NbSe2 (P63/mmc): calculated and measured properties

### Band gap
| source | value | notes |
|---|---|---|
| GGA-PBE | 0.00 eV | calculated |
| r2SCAN+rVV10 | 0.00 eV | calculated |
| r2SCAN+D3(BJ)-ATM | 0.00 eV | calculated |
| r2SCAN+SOC | 0.00 eV | calculated |
| DFT-LDA | 0.00 eV | calculated |
| rVV10 | 0.00 eV | calculated |
| SCAN+rVV10 | 0.00 eV | calculated |
| rev-vdW-DF2 | 0.00 eV | calculated |
| GGA-PBEsol | 0.00 eV | calculated |
| r²SCAN | 0.00 eV | calculated |
| RPBE | 0.00 eV | calculated |
| GFN1-xTB (tight binding) | 0.00 eV | calculated |
| HSE | 0.00 eV | calculated |
| SCAN | 0.00 eV | calculated |
| lab | 0 eV | a metal, no gap |